Calculations on Al2AsP [Cm] with GFN1-xTB (tight binding) yield a volume of 21.4 Å³/atom.
Calculations on a Ta atom occupying a Nb lattice site (Ta_Nb) (site 2 of 2) in trigonal NbSiC2 [P3m1] (1 in 8) with DFT-LDA yield a density of states within about 0.4 eV of the Fermi level of 0.290 states/eV per atom.
With r²SCAN, we obtain for Ga2Al2AsP3 [Fmm2] a mean distance from P to its 4 nearest neighbours of 2.373 Å.
Calculations on ZrTiVN3 [P3m1] with r²SCAN yield a lowest optical phonon at the zone centre (negative if imaginary) of 159.5 cm⁻¹.
With PET-OMat-S (machine-learned potential), we obtain for orthorhombic Rb2Pd3Se4 [Fddd] an energy of formation of -0.73 eV/atom.
Calculations on orthorhombic TaNb2Co3Ge2Si [Amm2] with revPBE (remark: doubtful: it includes the strain energy of another functional's geometry) yield an energy of mixing from Nb3Co3Ge2Si and Ta3Co3Ge2Si in the P-62m structure of -1.198 meV/atom.
With GGA-PBEsol, we obtain for the tetragonal CsTlClI (110) surface [P4mm] (17.1 Å film) an ionization energy of 4.88 eV.
With PBE0@PBE, we obtain for the (001) surface of zabuyelite (Li2CO3) [C2/c] (5.8 Å film) a calculated smallest direct gap of 7.514 eV. As measured, bulk Li2CO3 (C2/c) has an optical gap of 7.5 eV (roughly, between 7.1 and 7.6 eV by the onset's assumed shape, at 295 K, by reflection electron energy loss spectroscopy).
With DFT-LDA, we obtain for an Al atom occupying a Si lattice site (Al_Si) (3-fold site) in rhombohedral Si2CGe [R3m] (1 in 14) (remark: doubtful: it includes the strain energy of another functional's geometry) a substitution energy of -1.63 eV.
Calculations on the hexagonal Ge3C (10-10) surface [P6_3mc] (12.5 Å film) with DFT-LDA (remark: doubtful: it includes the strain energy of another functional's geometry) yield a surface energy of 0.54 J/m2.
With r²SCAN, we obtain for orthorhombic Ti2WGe6 [C222] a density of states within about 0.4 eV of the Fermi level of 0.324 states/eV per atom.
With GGA-PBE, we obtain for Li3Mg5 [Im-3m] an energy of formation of -0.05 eV/atom.